Calculated properties

Crystal	Space group	System	measured	Method	Remark	Result
Ge2Sn7C	R3m	-	-	DFT-HSE06	-	E_form 0.41 eV per atom
Hf3VC4	Pm-3m, #221	-	-	DFT-HSE06	-	polycrystalline Poisson's ratio ν (Hill average) 0.192; v_L (polycrystal) 6.798 km/s; polycrystalline shear wave velocity 4.198 km/s; Debye temperature derived from elastic moduli 608.8 K
Hf4NiGa	I422, #97	-	-	DFT-PBEsol	without LO-TO splitting	maximum zone-center phonon frequency (no LO-TO splitting) 249 1/cm
Sc2GaAl2N5	R3m, #160	-	-	DFT-r2SCAN	-	directionally averaged hole effective mass (harmonic mean) 0.724 mₑ
CaCu2SiO4	I-42m, #121	-	-	PBEsol+U+D4	doubtful: it relaxed to a cell whose proportions differ from the given one's by over 8%	bulk modulus K 110 GPa
Cu2CdSiSTe2Se	Cm, #8	+1.2% shear deformation between [100] and [010]	-	PET-OMAD-S (machine-learned potential)	-	min. optical phonon freq. at Γ (imag. as negative) 40.16 1/cm
TiNi2Ga	P4/mmm, #123	-	TiNi2Ga (Fm-3m): volume = 12.71 Å³/atom (diffraction)	DFT-PBEsol	-	atomic volume 12.6 A^3/atom
NaLiZnSeS	Cm, #8	-	-	DFT-r2SCAN	-	E_form -1.21 eV per atom
ScZrAu6	P4/mmm, #123	-	-	DFT-HSE06	-	calculated E_gap 0.00 eV
zinc-blende ZnTe	-	[110] axis strained uniaxially by -1.2%	unstrained ZnTe (F-43m): volume = 28.08 Å³/atom (diffraction)	DFT-PBEsol	-	atomic volume 27.8 A^3/atom
LuZn	Pm-3m	on the lattice of ScZn	-	DFT-PBEsol	-	mean nearest-neighbour distance 2.861 Å; mean Lu-site bond distance (CN = 8) 2.861 Å
ordered TiSi0.5Sn0.5	I-4m2, #119	-	-	DFT-HSE06	-	electronic density of states near the Fermi level (within about 0.2 eV) 0.551 states/eV per atom; mean Fermi velocity ⟨v_F⟩ 4.031 10⁵ m/s; G_H 71.42 GPa; Young's modulus E in the Hill approximation 182.2 GPa; elastic modulus C11 225.9 GPa; elastic modulus C12 143.4 GPa
In3Al2GaSb6	P31m, #157	biaxial ε_∥ = +1.5%, (0001) plane	-	DFT-HSE06	-	calculated E_g^dir 0.648 eV; strain energy 4.840 meV/atom; ⟨σ_∥⟩ (tension positive) 1.579 GPa
BaCa2I5Br	Cm, #8	-	-	DFT-r2SCAN	-	atomic volume 44.5 A^3/atom
CaS3 (calcium trisulfide)	P-421m, #113	-	-	DFT-r2SCAN	-	D_calc 2.755 g/cm^3; mean nearest-neighbour distance 2.302 Å; length of lattice vector a 6.592 Å; c-axis length 3.780 Å; average distance between Ca and its 12 nearest neighbours 3.156 Å
Ti4MoCo5	P4/mmm, #123	-	-	DFT-PBEsol	-	atomic volume 12.6 A^3/atom